Computed values

Formula	Symmetry	System	lab value	Theory	Remark	Result
niobium disulfide (NbS₂)	-	Bi_Nb defect in a sheet, 1 in 12	-	PBEsol	-	substitutional energy 3.6 eV
BiSb₅Se₂Te₇	P3m1	As_Se defect (3-fold site), 1 in 6	-	mBEEF	doubtful: it includes the strain energy of another functional's geometry	substitutional energy 1.0 eV
Fe2Co2Ni	R3m	(11-20) surface, 4.9 Å film	-	HSE12s	-	calculated energy gap 0.0 eV
strontium orthostannate (Sr₂SnO₄)	Cmce	(110) surface, 13.0 Å film	bulk Sr2SnO4 (Cmce): optical gap 4.6 eV (roughly, at an unstated temperature, by optical absorption)	PBEsol	-	calculated energy gap 2.4 eV
HfFeGe	I4/mmm	(001) surface, 19.7 Å film	-	r²SCAN+rVV10	-	electron work function 3.5 eV
vanadium oxydifluoride (VOF₂)	Imm2	isolated sheet, 2 layers	-	rev-vdW-DF2	-	CBM depth below vacuum 6.2 eV
CuIr₄	I4/m	-	-	HSE06	-	density of states N(E) averaged over approximately EF ± 0.2 eV 0.650 states/eV per atom
Pd3Cu4	R-3	Zn substituting for Pd, 8.33% Zn	-	r²SCAN	doubtful: the average over energy may be far from the value at the Fermi level itself, and can even change the other way	density of states N(E) averaged over approximately EF ± 0.4 eV 0.321 states/eV per atom